C7H10O5 (P1): calculated and measured properties

### Volume
| source | value | notes |
|---|---|---|
| lab | 8.71 Å³/atom | 100 K, diffraction |
| rVV10 | 8.341 Å³/atom | calculated |
| MACE-MPA-0+D3(BJ) (machine-learned potential) | 9.359 Å³/atom | calculated |
| r²SCAN+rVV10 | 8.25 Å³/atom | calculated |
| BEEF-vdW | 9.105 Å³/atom | calculated |